C2O2Cl4 (P21/c): theory against experiment

Volume. In the lab it is 20.43 Å³/atom (diffraction). Calculations give 19.81 Å³/atom with r2SCAN+rVV10.